Simulation summary

Q: What does PW91 give for HfOs [Pm-3m] (-2% biaxial strain in the (111) plane)?
A: The electronic density of states near the Fermi level (within about 0.2 eV) is 0.148 states/eV per atom, the strain energy E$_{s}$ is 17.21 meV/atom and the average in-plane stress (σ$_{xx}$ + σ$_{yy}$)/2 (tensile > 0) is -8.159 GPa.

Q: What does PET-MAD-S 1.6 (machine-learned potential) give for rhombohedral Hg [R$\bar{3}$m]?
A: The bulk modulus K is 25 GPa.
When Hg (solid, R-3m) is measured, the bulk modulus is 38.2 GPa (isothermal).

Q: What does DFT (r2SCAN) give for orthorhombic ordered PbS$_{0.2}$Se$_{0.8}$ [Immm]?
A: The ΔH$_{f}$ is -0.68 eV per atom.

Q: What does DFT (PBEsol) give for Ti2MoCN2 [No. 164] (uniaxially strained by +2.4% along [1-100])?
A: The volume per atom is 9.8 Å³ per atom.

Q: What does GFN1-xTB (tight binding) give for cubic ordered InP$_{0.25}$As$_{0.75}$ [P$\bar{4}$3m] (+0.8% strain applied along the [111] axis) (remark: without LO-TO splitting)?
A: The highest Γ-point phonon frequency is 319 cm⁻¹.

Task: estimate the PET-OMAD-S (machine-learned potential) result for orthorhombic TaNbO$_{5}$ [Pmm2] (-2% strain applied along the [001] axis).
Answer: volume per atom 13.6 Å³ per atom

Q: What does DFT (PBEsol) give for trigonal Ga$_{3}$NAs$_{2}$ [P3m1]?
A: The ρ is 5.503 g/cc, the mean nearest-neighbour (NN) spacing is 2.202 Å, the lattice parameter a is 3.745 Å, the lattice parameter c is 9.265 Å and the mean bond length between the N site and its 4 nearest neighbours is 2.149 Å.

Q: What does LDA (VWN) give for a freestanding sheet of CrSe$_{2}$?
A: The electronic density of states near the Fermi level (within about 0.2 eV) is 0.877 states/eV per atom, the spin polarization near the Fermi level is 88.86 % and the maximum site-projected spin moment is 2.303 μB.

Task: estimate the DFT (PBEsol) result for rhombohedral ordered In$_{0.5}$Al$_{1.5}$O$_{3}$ [R32] (-2% isotropic strain within the (0001) plane).
Answer: strain energy E$_{s}$ 12.47 meV/atom and average in-plane stress (σ$_{xx}$ + σ$_{yy}$)/2 (tensile > 0) -10.55 GPa

Q: What does MS2 give for orthorhombic CoTiCu$_{2}$ [Pmmm]?
A: The electronic density of states near the Fermi level (within about 0.2 eV) is 0.647 states/eV per atom, the mean magnitude of the group velocity on the Fermi surface is 3.414 10⁵ m/s, the spin polarization near the Fermi level is -26.74 % and the maximum site-projected spin moment is 1.190 μB.

Q: What does DFT-LDA give for ScVAs2Br2 [Pm] (remark: doubtful)?
A: The electron band mass is 1.94 m0.

Task: estimate the DFT (PBE) result for anatase-type SnO$_{2}$.
Answer: volume per atom 14.2 Å³ per atom
Measurements on SnO2 (P42/mnm) find a volume of 11.92 Å³/atom (diffraction).

Task: estimate the DFT (PBEsol) result for tetragonal LaMnZn$_{2}$ [P4/mmm] (AFM stacking of FM (110) layers).
Answer: ρ 7.311 g/cc and mean nearest-neighbour (NN) spacing 2.772 Å

Q: What does rev-vdW-DF2 give for WSTe [R3m] (at 2 GPa)?
A: The calculated E$_{g}$ (direct) is 1.536 eV.

Q: What does DFT (r2SCAN) give for BiNiO3 [P4mm]?
A: The electronic density of states near the Fermi level (within about 0.2 eV) is 0.320 states/eV per atom.

Task: estimate the hybrid DFT (HSE06) result for trigonal Pb$_{2}$In$_{2}$Se$_{5}$ [P$\bar{3}$m1].
Answer: calculated E$_{g}$ (direct) 0.919 eV

Q: What does WC give for orthorhombic Mg$_{3}$PAs [Pmm2] (+3% isotropic strain within the (010) plane)?
A: The strain energy E$_{s}$ is 12.09 meV/atom and the average in-plane stress (σ$_{xx}$ + σ$_{yy}$)/2 (tensile > 0) is 2.835 GPa.

Task: estimate the PBE+U result for orthorhombic NaAgNi$_{2}$O$_{3}$ [P2$_{1}$2$_{1}$2$_{1}$].
Answer: volume per atom 13.4 Å³ per atom

Q: What does RPBE give for monoclinic La$_{4}$Y$_{2}$O$_{9}$ [C2/m] (-2.25% biaxial strain parallel to (100), zero out-of-plane strain)?
A: The calculated E$_{g}$ is 3.97 eV.

Task: estimate the DFT (PBE) result for rhombohedral Ba$_{2}$CdB$_{6}$O$_{12}$ [R$\bar{3}$] (+1.5% shear, axes [1$\bar{1}$00] and [0001]).
Answer: mean nearest-neighbour (NN) spacing 1.544 Å, distance from barium to the closest atom in its first coordination shell 2.796 Å and longest Ba–neighbour distance in the first coordination sphere 3.014 Å

Task: estimate the HSEsol result for a freestanding sheet of SnZnSSe.
Answer: calculated E$_{g}$ (direct) 1.129 eV

Q: What does DFT (PBE) give for tetragonal SrPbHf$_{2}$O$_{6}$ [I$\bar{4}$2m] (remark: doubtful)?
A: The electron band mass is 0.44 m0.

Task: estimate the vdW-DF2 result for IrRhCo2 [R-3m] (+0.75% shear strain between [0001] and [1-100]).
Answer: electronic density of states near the Fermi level (within about 0.2 eV) 1.583 states/eV per atom, mean magnitude of the group velocity on the Fermi surface 3.102 10⁵ m/s, spin polarization near the Fermi level -32.82 %, maximum site-projected spin moment 1.878 μB, strain energy E$_{s}$ 0.158 meV/atom and stress in shear 0.502 GPa

Task: estimate the revPBE result for CrNbS4 [Cmmm] (spins alternating (110) planes).
Answer: electronic density of states near the Fermi level (within about 0.4 eV) 0.388 states/eV per atom, maximum site-projected spin moment 2.691 μB and energy referenced to the state obtained from a ferromagnetic (FM) initial guess -135.1 meV per Cr atom

Task: estimate the MACE-MPA-0 (machine-learned potential) result for HfZrNi2Sn2 [R3m] (+3% biaxial strain in the (11-20) plane).
Answer: strain energy E$_{s}$ 23.65 meV/atom and average in-plane stress (σ$_{xx}$ + σ$_{yy}$)/2 (tensile > 0) 6.206 GPa

Task: estimate the DFT (PBEsol) result for InGa3O6 [R3] (-2% biaxial strain in the (0001) plane).
Answer: lattice parameter a 5.032 Å, lattice parameter c 13.93 Å, ρ 6.848 g/cc, mean nearest-neighbour (NN) spacing 1.938 Å, distance from gallium to the closest atom in its first coordination shell 1.911 Å and longest Ga–neighbour distance in the first coordination sphere 2.094 Å

Q: What does SevenNet-0 (machine-learned potential) give for trigonal HfTa$_{2}$C$_{3}$ [P$\bar{3}$m1]?
A: The VRH shear modulus G is 131.2 GPa, the modulus of elasticity (Hill average) is 342.5 GPa, the c$_{11}$ is 451.5 GPa, the c$_{12}$ is 190.5 GPa, the c$_{13}$ is 231.7 GPa and the c$_{33}$ is 427.1 GPa.

Q: What does PBEsol+U give for NaLaZr2O6 [P4/mmm] (remark: doubtful)?
A: The electron band mass is 0.57 m0.

Q: What does DFT-LDA give for tetragonal ordered Cd$_{0.2}$Zn$_{0.8}$Te [I$\bar{4}$m2] (+0.5% strain applied along the [001] axis)?
A: The hole eff. mass (directional harmonic avg.) is 0.172 m0, the strain energy E$_{s}$ is 0.078 meV/atom and the uniaxial stress (tension positive) is 0.210 GPa.

Q: What does PET-OMat-S (machine-learned potential) give for monoclinic TiHf$_{2}$NbC$_{4}$ [C2/m]?
A: The volume per atom is 11.7 Å³ per atom.

Q: What does DFT (PBEsol) give for zinc-blende BeSe [F-43m] (-1% uniaxial strain along [110])?
A: The total (electronic + ionic) dielectric constant is 7.7.

Q: What does DFT (r2SCAN) give for rhombohedral Ba$_{3}$Mn$_{2}$Se$_{8}$ [R$\bar{3}$m]?
A: The calculated E$_{g}$ is 0.00 eV.